cubic perovskite SnCsI3 by DFT-PBEsol -> lattice constant a 6.158 Å, density 4.496 g/cm³, mean distance to the nearest neighbour 3.334 Å, shortest distance from Cs to its first shell of neighbours 4.354 Å, longest distance from Cs to its first shell of neighbours 4.354 Å [experiment: a = 6.219 Å (α, cubic perovskite, high-temperature phase, stable above 426 K)]
wurtzite GaSb by revPBE -> shear modulus (Hill average) 28.06 GPa, Young's modulus (Hill average) 68.81 GPa, elastic constant C11 80.66 GPa, elastic constant C12 24.10 GPa, elastic constant C13 17.94 GPa, elastic constant C33 95.99 GPa [experiment: GaSb (F-43m): shear modulus 34.2 GPa (isotropic average of measured elastic constants); GaSb (cubic, F-43m): Young's modulus 76 GPa (298 K)]
BiIn7Au4 (Amm2), +1.6% biaxial strain in the (100) plane by DFT-PBE (remark: doubtful) -> energy relative to the unstrained cell 3.255 meV/atom
Sn2Cu3Co3 (R3m) by PW91 (remark: doubtful: it includes the strain energy of another functional's geometry) -> formation energy 0.14 eV/atom
Li2ScTaS4 (P2/m), +3% uniaxial strain along [010], other dimensions held by DFT-PBE -> mean distance to the nearest neighbour 2.556 Å, shortest distance from Li to its first shell of neighbours 2.588 Å, longest distance from Li to its first shell of neighbours 2.671 Å
Cr2TiSr4O10 (Imm2) by DFT-r2SCAN -> largest spin moment on one atom 2.020 μB
MnB2 (P6/mmm), +3% biaxial strain in the (0001) plane by r²SCAN+rVV10 -> magnetic moment 0.00 μB/atom [experiment: unstrained MnB2 (AlB2 type, P6/mmm): saturation moment per atom 0.0833 μB (bulk magnetic measurements)]
AuCu3-type In3Y by SCAN -> density of states within about 0.2 eV of the Fermi level 0.438 states/eV per atom
TiSi2C3 (P3m1) by DFT-HSE06 -> computed band gap 1.58 eV
MoTiTe4, sheet, on the lattice of WMoTe4 by DFT-PBE -> work function 4.56 eV
GaHgHf (P-6m2) by PET-OMAD-S (machine-learned potential) -> bulk modulus 116 GPa
Sr2NbZrS2O4 (I4/m) by AM05 -> density of states at the Fermi level 0.195 states/eV per atom
AuHf2 (I4/mmm), +4.5% biaxial strain in the (001) plane by DFT-r2SCAN -> volume 20.7 Å³/atom [experiment: unstrained AuHf2 (I4/mmm): volume 20.19 Å³/atom (diffraction)]
Co5Pd (P-6m2) by DFT (LDA) -> volume 10.9 Å³/atom
FeCo (P-6m2) by DFT-r2SCAN (remark: not the ground state) -> density of states within about 0.2 eV of the Fermi level 1.163 states/eV per atom, spin polarisation near the Fermi level -78.30 %, largest spin moment on one atom 2.775 μB [experiment: Fe0.5Co0.5 (alloy): ordered moment 2.9 μB (for Fe, neutron diffraction)]
Sr4Pb3 (I-43d) by PET-OMat-S (machine-learned potential) -> lowest optical phonon at the zone centre (negative if imaginary) 26.03 cm⁻¹
V3HfO8 (Pm) by DFT-r2SCAN -> largest spin moment on one atom 0.777 μB
ordered AlP0.5As0.5 (R3m) by DFT-r2SCAN -> volume 21.7 Å³/atom
TiGaAl2Sb4 (P-4m2) by DFT-r2SCAN -> volume 30.0 Å³/atom
ZnO (P63mc) by DFT-r2SCAN -> bulk modulus 150 GPa [experiment: ZnO (zincite, P63mc): bulk modulus 142.6 GPa (single crystal, 298 K, adiabatic, constant electric field)]
NbTaAg2O6 (R3) by MACE-MPA-0 (machine-learned potential) -> elastic constant C44 29.55 GPa, Poisson's ratio (Hill average) 0.357, longitudinal speed of sound in a polycrystal 4.784 km/s, transverse speed of sound in a polycrystal 2.256 km/s, elastic Debye temperature 324.2 K
Bi2Al4AsSb (P-42m) by DFT-PBEsol -> volume 28.8 Å³/atom
zinc-blende GaN (F-43m), +2.4% biaxial strain in the (110) plane by GFN1-xTB (tight binding) -> energy relative to the unstrained cell 8.920 meV/atom, mean in-plane stress, positive in tension 4.434 GPa
Sn2InLiO6 (Pmm2), -1% biaxial strain in the (001) plane by DFT-PBEsol -> longest distance from O to its first shell of neighbours 2.282 Å, strain normal to the (001) plane 0.958 %